First-principles data

PrAlH6 (R-3m, #166), (11-20) face, d_slab = 9.4 Å by HSE03 => largest spin moment on one atom 1.892 μB
Gd5V2O12 (C2, #5) by TASK => largest spin moment on one atom 6.750 μB
gallium(III) antimonide, Mn-for-Ga substitution (Mn_Ga), on 1 of 16 sublattice sites by MS0 => largest spin moment on one atom 4.073 μB
Gd3FeAlS7 (P63, #173) by DFT-r2SCAN => largest spin moment on one atom 7.008 μB
Cm3CdO4 (R-3m, #166) by PBEsol+U => largest spin moment on one atom 6.533 μB
Na2NiPbO4 (P2/m, #10) by r2SCAN+rVV10 => largest spin moment on one atom 1.675 μB
FeSb2O6 (P42/mnm, #136), (100) face, d_slab = 7.0 Å by DFT-PBEsol (remark: doubtful: the result may have an error that comes from the set-up or the analysis) => largest spin moment on one atom 3.510 μB
wolframite-type gallium orthotantalate, Se-for-Ga substitution (Se_Ga), on 1 of 4 sublattice sites by BEEF-vdW (remark: doubtful: differences from other cells or methods may come from unequal k-meshes, smearings or other settings) => largest spin moment on one atom 0.464 μB
Rb2CoS2 (Ibam, #72) by DFT-HSE06 (remark: not the ground state) => largest spin moment on one atom 2.494 μB
Bi3InSe6 (Cm), Hf substituting for Bi (site 1 of 3), 1 in 9 by r2SCAN+D3(BJ)-ATM => largest spin moment on one atom 0.106 μB
Ba2LaRuO6 (R-3, #148) by revTPSS => largest spin moment on one atom 0.672 μB [observed: Ba2LaRuO6 (P-1): ordered moment = 1.96 μB (powder, for Ru, neutron diffraction)]
Fe2P2O7, (010) film, about 12 Å thick, with Co for the outermost Fe by HISS => largest spin moment on one atom 3.561 μB
tetragonal cupric chromite (I41/amd, #141) by DFT-HSE06 (remark: doubtful) => largest spin moment on one atom 2.866 μB [observed: ordered moment = 2.61 μB (for Cr, the total of its ferrimagnetic and antiferromagnetic components, at 2 K, by neutron diffraction, on a powder)]
trivanadium heptaoxide (Pmmn, #59) by rVV10 (remark: doubtful: the moment doesn't fit the electron count, so bands are partly filled on this k-mesh) => largest spin moment on one atom 0.333 μB
BaSr2CrF8 (P-1) by HLE16 => largest spin moment on one atom 3.917 μB
ordered Ba0.5Sr0.25Ca0.25S (P2/m, #10), As-for-S substitution (As_S) (next to 3 Ba, 1 Ca and 2 Sr), on 1 of 16 sublattice sites by AM05 (remark: doubtful: differences from other cells or methods may come from unequal k-meshes, smearings or other settings) => largest spin moment on one atom 0.312 μB